{"formula": "MoO₈V₂", "sg": "#35", "case": "+1% uniaxial strain along [100]", "xc": "PBEsol", "calculated band-gap energy [eV]": 0.77}
{"formula": "delafossite CoO₂Pt", "case": "at 15 GPa", "xc": "HSE06", "calculated band-gap energy [eV]": 0.00, "measured": "CoO2Pt (delafossite 3R, R-3m) at ambient pressure: band gap = 0 eV (metallic, no gap)"}
{"formula": "stannic fluoride", "sg": "#217", "xc": "RS-DDH", "calculated band-gap energy [eV]": 7.56}
{"formula": "ordered Ga₀.₇₅Al₀.₂₅N", "sg": "#156", "case": "+2.4% biaxial strain in the (0001) plane", "xc": "HSE06", "calculated band-gap energy [eV]": 3.36, "measured": "Ga0.75Al0.25N (alloy, amorphous): optical gap = 4.1 eV (film, from transmission cutoff near 300 nm, UV-visible transmission)"}
{"formula": "Ca₆Ge₂O", "sg": "#225", "case": "on the lattice of Ca6Sn2O", "xc": "HSE06", "calculated band-gap energy [eV]": 0.84}
{"formula": "Ca₂O₆PbW", "sg": "#12", "xc": "GW (G0W0@PBE)", "calculated band-gap energy [eV]": 2.76}
{"formula": "F₆GeInNa", "sg": "#149", "xc": "r2SCAN0+SOC", "calculated band-gap energy [eV]": 5.78}
{"formula": "Ge₃SiVW", "sg": "#8", "xc": "HISS+SOC", "calculated band-gap energy [eV]": 0.00}